1. Y2MnSe4 in Fd-3m, neutral interstitial Cu, cell size N_atoms = 28: TASK (remark: doubtful: the moment doesn't fit the electron count, so bands are partly filled on this k-mesh) total magnetic moment per cell 20.33 Bohr magnetons, maximum local spin moment 4.561 Bohr magnetons
2. scheelite calcium tungstate: HISS calculated bandgap 6.61 eV
3. PbB2Se4 in I422, (100) surface, 3.7 Å film: HSE06 average nearest-neighbor distance ⟨d_NN⟩ 2.221 Å, geometric slab thickness excluding atomic radii 2.151 Å, minimum interatomic distance 2.059 Å
4. Pt3Si in C2/m: r2SCAN a-axis lattice constant 7.688 Å, b lattice parameter 7.857 Å, unit cell dimension c 5.387 Å [lab value: a = 7.724, b = 7.767, c = 5.39 Å (on the paper's own axes)]
5. Pd2Ag5 in C2/c: r2SCAN DOS near E_F (about ±0.4 eV) 0.269 states/eV per atom
6. Mg3Ni2In2 in R-3m: r2SCAN volume 17.6 Å3/atom
7. FrTlCl3 in Fm-3m: HSE06 volume 36.1 Å3/atom
8. Tl3InCu2Cl4Br4 in Amm2: OFR2 (remark: doubtful: it includes the strain energy of another functional's geometry) formation energy per atom -0.84 eV per atom
9. LaZnIn in P63mc, Mg dopant on a Zn site, site fraction 1/8: r2SCAN a-axis lattice constant 4.805 Å, unit cell dimension c 7.853 Å, ⟨d⟩ from the doped site to its 10 NNs 3.269 Å, change in average atomic volume 1.440 %
10. (010)-oriented Cd2SeTe surface in Pmc21, slab thickness = 7.7 Å: LDA valence band maximum below the vacuum level 5.49 eV
11. lanthanum diantimonide in P4/nmm: HSE06 calculated bandgap 0.00 eV [lab value: LaSb2 (Cmce): band gap = 0 eV (a metal, no gap)]
12. In2SeS in P-3m1, neutral In vacancy (next to 1 In and 3 Se), 32-atom cell: r2SCAN+D3(BJ) average outward movement of the atoms coordinating the defect site 0.093 Å, max. displacement of host atoms 1.281 Å
13. InGa2B2As5 in R3m, Si substituting for B (site 2 of 2), 1 in 8: optB86b-vdW (remark: doubtful: it includes the strain energy of another functional's geometry) ΔE_sub -0.58 eV
14. Sb3AsS6 in Pmc21, 2D sheet, 1-layer: HSE06+D3(BJ) calculated E_g^dir 1.692 eV
15. orthorhombic magnesium silicon nitride in Pna21, Lu dopant on a Mg site, site fraction 1/8: r2SCAN+rVV10 total magnetic moment per cell 1 Bohr magnetons, maximum local spin moment 0.152 Bohr magnetons
16. MnFe5Ni4 in P4/mmm: PBEsol a-axis lattice constant 2.434 Å, unit cell dimension c 18.15 Å
17. wurtzite ZnSe in P63mc, W substituting for Zn, 1 in 18: r2SCAN total magnetic moment per cell 3.971 Bohr magnetons, maximum local spin moment 2.313 Bohr magnetons
18. TiTaC2 in P-3m1: PBEsol DOS near E_F (about ±0.4 eV) 0.266 states/eV per atom
19. Mg6NiO8 in Fm-3m, neutral interstitial Mg, cell size N_atoms = 30: optB86b-vdW+U total magnetic moment per cell 2 Bohr magnetons, maximum local spin moment 1.149 Bohr magnetons
20. (010)-oriented La2In surface in Pnma, slab thickness = 11.1 Å: HSEsol DOS near E_F (about ±0.2 eV) 1.122 states/eV per atom
21. SrNiSi2 in R-3m, In dopant on a Si site, site fraction 1/16: PBEsol ΔE_sub 1.15 eV
22. (110)-oriented CaMgLa2 surface in P4mm, slab thickness = 5.2 Å: BEEF-vdW DOS near E_F (about ±0.2 eV) 1.558 states/eV per atom
23. RbIrTe2 in R-3m: r2SCAN formation energy per atom -0.63 eV per atom
24. Ir5Pt in Cmmm: r2SCAN a-axis lattice constant 3.855 Å, b lattice parameter 11.61 Å, unit cell dimension c 3.855 Å, theoretical density 22.25 g/cm^3, average nearest-neighbor distance ⟨d_NN⟩ 2.690 Å, minimum interatomic distance 2.663 Å